Task: estimate the r²SCAN result for Al2PSb (Pmc21).
Answer: longest Al bond length in the first coordination shell 2.663 Å

Q: What does AM05 give for Mg3Pt2Ag (P4/mmm, tetragonal)?
A: The N(E) within ~0.2 eV of EF is 0.261 states/eV per atom.

Q: What does PET-OMat-S (machine-learned potential) give for Ti3Sb (Pm-3m, cubic)?
A: The E_form is -0.35 eV atom⁻¹.

Q: What does PET-MAD-S 1.6 (machine-learned potential) give for ordered In0.5Al0.25Ga0.25Se (P1, triclinic) (-0.8% biaxial strain in the (001) plane)?
A: The strain energy Es is 0.583 meV atom⁻¹ and the mean in-plane stress σ∥ (positive = tensile) is -0.423 GPa.

Task: estimate the optPBE-vdW result for TiFeNiSi2 (I-4m2, tetragonal).
Answer: N(E) within ~0.2 eV of EF 0.696 states/eV per atom, polycrystalline shear modulus in the Voigt-Reuss-Hill approximation 77.96 GPa, modulus of elasticity (Hill average) 202.6 GPa, single-crystal elastic constant C11 245.7 GPa, single-crystal elastic constant C12 126.5 GPa and single-crystal elastic constant C13 117.4 GPa

Q: What does GGA-PBEsol give for Cu3TaS2Te2 (Cmm2, orthorhombic)?
A: The θD from the mean sound velocity is 236.4 K and the hole conductivity effective mass (directional harmonic mean) is 0.406 m0.

Q: What does TM give for Y3Lu5O4 (C2, monoclinic)?
A: The N(E) within ~0.4 eV of EF is 0.613 states/eV per atom.

Task: estimate the SCAN result for GeHf3C3Sn (Amm2, orthorhombic).
Answer: N(E) within ~0.2 eV of EF 0.334 states/eV per atom

Q: What does GLLB-SC give for ordered TiPtGe0.5Si0.5 (R3m, rhombohedral) (-1.5% uniaxial strain along [0001])?
A: The calculated minimum vertical band gap is 1.788 eV.

Q: What does MS-PBEl give for Hf4AuZnN2 (P-6m2, hexagonal)?
A: The E_form is -1.01 eV atom⁻¹.

Task: estimate the GGA-PBEsol result for Ti2Nb4N3 (Cm, monoclinic).
Answer: N(E) within ~0.2 eV of EF 0.369 states/eV per atom, polycrystalline shear modulus in the Voigt-Reuss-Hill approximation 130.7 GPa, modulus of elasticity (Hill average) 335.2 GPa, ν_VRH 0.283, longitudinal acoustic velocity (polycrystalline average) 7.649 km s⁻¹ and aggregate shear-wave velocity VS 4.211 km s⁻¹

Task: estimate the GGA-PBEsol result for AuTe2S (Cm, monoclinic).
Answer: lowest zone-center optical phonon frequency (negative if imaginary) 55.91 1/cm and electron mean free path (EMFP) at 300 K 4.470 nm

Task: estimate the GGA-PBEsol result for Pb7Ge9 (P3m1, trigonal) (on the lattice of Sn7Ge9).
Answer: N(E) within ~0.4 eV of EF 0.266 states/eV per atom

Q: What does HSE give for Ba2LaTaO6 (R-3, rhombohedral) (-1.2% biaxial strain in the (10-10) plane)?
A: The calculated electronic band gap is 5.11 eV.

Q: What does GGA-PBEsol give for ZnSiN2 (I-42d)?
A: The K0 is 211 GPa.

Task: estimate the r2SCAN+SOC result for InB2AsSb2 (P3m1, trigonal).
Answer: N(E) within ~0.2 eV of EF 0.254 states/eV per atom

Q: What does HSE give for Ta2CrMn2Co (C2/m, monoclinic)?
A: The calculated electronic band gap is 0.00 eV.

Q: What does GW (G0W0 from r2SCAN) give for Hg2Cd3S5 (R3m) (on the lattice of Hg2Zn3S5)?
A: The calculated electronic band gap is 1.40 eV.

Task: estimate the GGA-PBEsol result for La2NiSi (R3m, rhombohedral) (remark: doubtful).
Answer: Drude plasma energy ħω_p along the c axis 2.494 eV and c-axis resistivity–mean free path product 29.42 10⁻¹⁶ Ω m²

In the lab, unstrained Fe3Sn (P63/mmc) shows a volume of 13.98 Å³/atom (diffraction).
Q: What does GGA-PBEsol give for D019 Fe3Sn (P6_3/mmc, hexagonal) (+1.2% biaxial strain in the (0001) plane)?
A: The average volume per atom is 13.4 Å3/atom.

Q: What does HSE give for ordered Hg0.5Zn0.5Se (P-4m2, tetragonal) (at 1.5 GPa)?
A: The calculated electronic band gap is 0.96 eV.

Task: estimate the HSE12s result for ordered Cd0.6Zn0.4Se0.6S0.2Te0.2 (Cm, monoclinic) (+2% uniaxial strain along [010]).
Answer: lowest zone-center optical phonon frequency (negative if imaginary) 37.68 1/cm

Q: What does WC give for LaTeI (P4/nmm, tetragonal)?
A: The average volume per atom is 33.2 Å3/atom.

Task: estimate the r²SCAN result for Ga3AlP4 (P-4m2) (+0.75% biaxial strain in the (001) plane).
Answer: a-axis lattice constant 3.890 Å, unit-cell parameter c 10.82 Å, crystal density 3.651 g cm⁻³, ⟨dNN⟩ 2.368 Å, minimum distance from P to its nearest neighbors 2.367 Å and longest P bond length in the first coordination shell 2.372 Å